DFT results

Al₂STe₂ in Imm2, no. 44 by PET-OMAD-S (machine-learned potential) -> volume 28.2 Å³ per atom
LiZnSO₄F in C2/c, no. 15 by HSE06 -> computed minimum vertical band gap 6.582 eV
ordered Mg₀.₈Cd₀.₂Te in R3m, no. 160 by r2SCAN -> computed E_g 2.23 eV
Sn₂GePb₂ in R3̄m, no. 166 by HISS -> computed E_g 0.00 eV
CaAl₂S₄ in P4̄2m, no. 111 by PBEsol+D3(BJ) -> lowest zone-center optical phonon frequency (negative if imaginary) 83.60 1/cm
BaAgO₂ in P4/mmm, no. 123 by HSE06 -> density of electronic states g(E) within roughly 0.4 eV on either side of the Fermi level 0.133 states/eV per atom
Sc2Ag3 in I4/mmm, at 7.5 GPa by r2SCAN -> relative volume variation -6.617 %
Ta₂V₄CN₂ in C2, no. 5 by SevenNet-0 (machine-learned potential) -> VRH shear modulus G 65.69 GPa, VRH Young's modulus 179.7 GPa, Poisson's ratio ν_H in the Hill approximation 0.368, longitudinal sound velocity v_l (polycrystalline) 5.781 km/s, transverse wave speed c_T in a polycrystalline solid 2.643 km/s, Debye temperature derived from elastic moduli 388.6 K
GaAl3P3As in Amm2 by r2SCAN -> E_f -0.66 eV per atom
Ta₄Nb₃ in P6/mmm, no. 191, -2.4% biaxial strain in the (0001) plane by r2SCAN -> out-of-plane strain ε_⊥ for the (0001) orientation 1.926 %
ordered In₀.₅Al₀.₅N in R3̄m, no. 166, at 5 GPa by HSE06 -> computed E_g 3.33 eV; vs experiment: In0.5Al0.5N (alloy, wurtzite, P63mc): optical gap 2.56 eV (film, sputtered on sapphire, degenerate n-type 10^20-10^21 cm-3, Burstein-Moss shifted)
K₂AcScSe₄ in P2/m, no. 10 by r2SCAN -> static relative permittivity 17.1
ZrPt2Ni in P4/mmm by WC -> density of electronic states g(E) within roughly 0.4 eV on either side of the Fermi level 0.399 states/eV per atom
ordered Mg₀.₅Cd₀.₅S in P4̄m2, no. 115 by PBEsol on HSE06 bands with spin–orbit coupling -> in-plane (ab) hole mobility at room temperature 20.10 cm²/Vs, hole drift mobility μ_p (∥ c, T = 300 K) 17.15 cm²/Vs, average hole mobility in the strained plane at room temperature 20.10 cm²/Vs, μ_p normal to the strained plane at room temperature 17.15 cm²/Vs
K2CdSnCl6 in R-3 by PET-OMAD-S (machine-learned potential) -> elastic stiffness c44 6.53 GPa, maximum zone-centre vibrational frequency of the computational cell 250.8 1/cm, Poisson's ratio ν_H in the Hill approximation 0.384, longitudinal sound velocity v_l (polycrystalline) 3.430 km/s, transverse wave speed c_T in a polycrystalline solid 1.488 km/s, Debye temperature derived from elastic moduli 163.2 K
CsNa2ScCl6 in R3 by PBEsol -> static relative permittivity 8.0
Li₂InGaTe₄ in I4̄, no. 82, at 8 GPa by HSE06 -> computed E_g 2.37 eV
ZrNi₂Si₂ in I4/mmm, no. 139 by PBEsol -> density of electronic states g(E) within roughly 0.2 eV on either side of the Fermi level 0.583 states/eV per atom, VRH shear modulus G 88.16 GPa, VRH Young's modulus 228.3 GPa, elastic stiffness c11 278.0 GPa, elastic stiffness c12 112.5 GPa, elastic stiffness c13 150.2 GPa
Cu3Au-type Cu₃Pt by MS2 (remark: doubtful) -> average band velocity magnitude at E_F 4.683 10⁵ m/s
NbPt₂Ni in I4̄m2, no. 119 by HSE06 -> volume 14.4 Å³ per atom
Ta2NbMo2Rh in I4/mmm by PBEsol -> computed E_g 0.00 eV
YPb₂ in Cmcm, no. 63, -0.75% biaxial strain in the (100) plane by HSE06 -> volume 28.1 Å³ per atom; vs experiment: unstrained YPb2 (Cmcm): volume 27.77 Å³/atom (diffraction)
HfWSe₂Te₂ in P3m1, no. 156, on the lattice of VWSe2Te2 by r2SCAN+rVV10 (remark: without LO-TO splitting) -> top zone-centre optical mode 279 1/cm
Ba₂MgCd₃Sb₄ in C222, no. 21 by PBEsol -> density of electronic states g(E) within roughly 0.4 eV on either side of the Fermi level 0.126 states/eV per atom, VRH shear modulus G 15.57 GPa, VRH Young's modulus 41.29 GPa, maximum zone-centre vibrational frequency of the computational cell 224.2 1/cm, energy of mixing ΔE_mix (reference states: BaMg₂Sb₂ and BaCd₂Sb₂, both in space group I4/mmm) -6.174 meV atom⁻¹, Poisson's ratio ν_H in the Hill approximation 0.326